Experiment gives Mg0.5Zn0.5O (alloy, P63mc) a band gap of 4.5 eV (film). OFR2 gives ordered Mg0.5Zn0.5O [C2/m] (at 16 GPa) a calculated E_gap of 2.6 eV.
B1WC gives RbAlSe2O8 [P-3m1] (at 4 GPa) a calculated E_gap of 4.9 eV.
WC predicts that Mg6Te5Se [C2/m] (-3.6% uniaxial strain along [010], other dimensions held) has a calculated E_gap of 0.4 eV.
PBEsol+D3(BJ) predicts that ordered CdSe0.25Te0.25S0.5 [Amm2] has a calculated E_gap of 0.2 eV.